First-principles data

| Compound | Space group | Case | Theory | Remark | Computed electronic band gap [eV] | measured |
|---|---|---|---|---|---|---|
| Na2LiPO4 | I-42m | - | r2SCAN0+SOC | - | 6.87 | - |
| monoclinic MgCd2C3N6 | C2/m | - | PBE0 | - | 4.34 | - |
| rhombohedral Pt2Cu3 | R-3m | (0001)-plane biaxial strain: -2.4% | r2SCAN+D3(BJ) | - | 0.00 | - |
| trigonal Ga2PAs | P3m1 | - | PBE0-1/3 | - | 2.76 | Ga2PAs (alloy, F-43m): band gap 2.0 eV (300 K) |
| trigonal TiMoNi2Zn2 | P-3m1 | - | HSE06 | - | 0.00 | - |
| tetragonal BaAgCuAs2 | I-4m2 | lattice parameters set to BaMgCuAs2 values | WC | - | 0.00 | - |
| tetragonal Cr4Ru | I4/m | (001) plane strained biaxially by +2%, remaining dimensions unchanged | r2SCAN | - | 0.00 | - |
| Sn3Ge2C | I-4m2 | - | HSE06 | - | 0.00 | - |
| tetragonal Mg2Y2AgAu3 | I4mm | - | r2SCAN+SOC | - | 0.00 | - |
| tetragonal HfTiSi2O8 | I-4m2 | - | DD-r2SCANH | - | 4.89 | - |
| rhombohedral Ba2AgAs | R3m | lattice parameters set to Ba2AgP values | HSE06 | - | 1.06 | - |
| Pt3Mg | Cmmm | - | HSEsol+SOC | - | 0.00 | - |
| hexagonal La2PdCuGe2 | P-6m2 | lattice parameters set to La2NiCuGe2 values | r2SCAN | - | 0.00 | - |
| Mg3MoP4 | Pmn21 | - | PBEsol | - | 0.71 | - |
| monoclinic MgV2O6 | C2/m | (001)-plane biaxial strain: +1.6% | DD-r2SCANH | doubtful: this method may have relaxed the cell to another structure than the given one | 5.25 | - |
| tetragonal Zr2PdNiCu2In2 | P-4m2 | - | OFR2 | - | 0.00 | - |
| BaC2 | C2/m | - | HSE06 | - | 3.36 | - |
| CaAuC2 | Amm2 | on the lattice of CaNiC2 | HSE03 | - | 0.00 | - |
| Zr3CuAu2Ga3Sn3 | P-1 | - | optB88-vdW | - | 0.00 | - |
| antifluorite Mg2Si | - | uniaxial strain ∥ [001]: -1.2% | r2SCANh | - | 0.69 | unstrained Mg2Si (antifluorite, Fm-3m): band gap 0.77 eV (0 K, indirect) |
| rock-salt BaO | Fm-3m | P = 4 GPa | LDA | - | 1.50 | BaO (Fm-3m) at ambient pressure: band gap 4.2 eV (single crystal) |
| trigonal Sr3Ti2HfO9 | P-3m1 | - | AM05 | - | 2.22 | - |
| 27R-SiC | - | uniaxial strain ∥ [0001]: -2% | PBEsol | - | 1.78 | unstrained SiC (6H, P63mc): band gap 3.0 eV (UV-Vis-NIR transmission) |
| Ba2YO3F | P4/nmm | - | HSE06 | - | 4.94 | - |
| tetragonal BaAl2S4 | I422 | - | HISS | - | 5.34 | BaAl2S4 (cubic, Pa-3): band gap 4.1 eV |
| MgScCuTe3 | P21/m | - | HISS+SOC | - | 1.17 | - |
| ScY4N5 | I4/m | on the lattice of ScIn4N5 | LDA | - | 0.00 | - |
| trigonal SrFe2Sb2 | P-3m1 | - | HSE06 | doubtful: it relaxed to a cell whose proportions differ from the given one's by over 8% | 0.00 | - |
| rhombohedral Cs2SeN2 | R-3m | - | LDA | - | 1.01 | - |
| orthorhombic GaAlAsSb | Pmm2 | (001)-plane biaxial strain: -0.8% | HSE06 | - | 0.82 | - |
| trigonal InAlN2 | P3m1 | uniaxial strain ∥ [1-100]: -1.6% | r2SCAN | - | 1.30 | Al0.5In0.5N (alloy, wurtzite, P63mc): optical gap 2.56 eV (film, sputtered on sapphire, degenerate n-type 10^20-10^21 cm-3, Burstein-Moss shifted) |
| cubic Sr2ZrMnO6 | Fm-3m | - | SCAN | not the ground state | 2.13 | - |